LDA run on GaAlBi2 (space group P3m1), -1.6% uniaxial strain along [0001] finished: computed bandgap = 0.0 eV
GW (G₀W₀@PBE) run on WMoSe4 (space group P-6m2, hexagonal) finished: computed bandgap = 1.2 eV; vs experiment: Mo0.5W0.5Se2 (monolayer, P63/mmc): optical gap 1.65 eV (monolayer, 12 K, photoluminescence)
HSE06 run on vacancy-ordered double perovskite K2TiCl6 (space group Fm-3m, cubic) finished: computed bandgap = 3.4 eV
PBE run on Hf3TiSSe7, sheet, +1% biaxial strain in its plane finished: computed bandgap = 0.3 eV
mBJ run on Hf3SiO8 (space group Immm, orthorhombic), +0.8% uniaxial strain along [010] finished: computed bandgap = 4.7 eV
PBE run on HfZr2N3 (space group P-3m1), +0.75% uniaxial strain along [0001] finished: computed bandgap = 0.0 eV
HSE06@PBE run on InAl5P2As4 (space group Pmm2, orthorhombic), -2.4% biaxial strain in the (010) plane finished: computed bandgap = 1.6 eV
r²SCAN run on Y3AlO6 (space group Cm), +1.2% biaxial strain in the (001) plane finished: computed bandgap = 4.3 eV
PBE run on WO3 (space group Pm-3m) finished: computed bandgap = 0.6 eV; vs experiment: WO3 (phase not stated): band gap 2.8 eV (indirect, approximate)
PBEsol run on Cs4InVP4 (space group I222, orthorhombic) finished: computed bandgap = 0.2 eV
GW (G₀W₀@PBE) run on RbAu3O2 (space group P-3m1, trigonal) finished: computed bandgap = 2.9 eV
HSE06@PBE run on SnSi2O6 (space group C222, orthorhombic) finished: computed bandgap = 5.2 eV
LAK run on Mn6FePtN2 (space group P4/mmm) finished: computed bandgap = 0.0 eV
PBE run on LuSBr (space group Pmmn, orthorhombic) finished: computed bandgap = 2.7 eV
LDA run on GeIn3SbS7 (space group P3m1, trigonal) finished: computed bandgap = 0.0 eV
HSE06@PBE run on zinc-blende HfC, at 4 GPa (remark: doubtful: the step to a band edge, which was taken from another method's bands, may not hold here) finished: computed bandgap = 0.8 eV
HSEsol run on W2MoS6, freestanding sheet finished: computed bandgap = 2.4 eV
PBEsol run on FeAuB8 (space group C2/m, monoclinic), on the lattice of FeCuB8 finished: computed bandgap = 0.0 eV
r2SCAN+rVV10 run on ZrSiTe (space group P4/nmm, tetragonal), -3% uniaxial strain along [110], other dimensions held (remark: doubtful: it relaxed to a cell whose proportions differ from the given one's by over 8%) finished: computed bandgap = 0.0 eV
PBEsol run on HfNbTi2O8 (space group Cm), +1.5% biaxial strain in the (001) plane finished: computed bandgap = 0.0 eV
RPBE run on Mg2SiO4 (space group P-3m1) finished: computed bandgap = 3.1 eV; vs experiment: Mg2SiO4 (forsterite, Pnma): band gap 8.7 eV (300 K, normal-incidence specular reflectance)
HSEsol run on Sc2O2Se (space group I4/mmm, tetragonal), at 3 GPa finished: computed bandgap = 1.9 eV
HSE06@PBE run on t-LaNbO4 finished: computed bandgap = 6.2 eV; vs experiment: LaNbO4 (monoclinic fergusonite, C2/c): band gap 4.35 eV (powder, UV-vis diffuse reflectance)
r2SCAN+D3(BJ) run on AgNSe2 (space group Imm2, orthorhombic) finished: computed bandgap = 0.0 eV
r²SCAN run on NbMoN2 (space group P-3m1, trigonal), -3% uniaxial strain along [0001] finished: computed bandgap = 0.0 eV
LDA run on AuZnGaAs2 (space group P2/m) finished: computed bandgap = 0.0 eV
LDA run on NaScTe2 (space group I4/mcm, tetragonal) finished: computed bandgap = 0.6 eV; vs experiment: NaScTe2 (R-3m): band gap 1.2 eV (powder, optical absorption)
HSE06 run on GeS (space group P63/mmc, hexagonal) finished: computed bandgap = 0.0 eV; vs experiment: GeS (Pnma): band gap 1.77 eV (298 K)
PBEsol run on fluorite-type PtSn2, -2.4% biaxial strain in the (001) plane, other dimensions held finished: computed bandgap = 0.0 eV
LDA run on ScTa (space group P-3m1) finished: computed bandgap = 0.0 eV
PBE0@PBE run on MgCdZn2Si2O8 (space group C2, monoclinic), -1% biaxial strain in the (010) plane finished: computed bandgap = 5.1 eV
r2SCAN+D3(BJ)-ATM run on yavapaiite-type BaSnP2O8 finished: computed bandgap = 4.9 eV; vs experiment: optical gap 3.65 eV (UV absorption edge, UV-Vis absorption)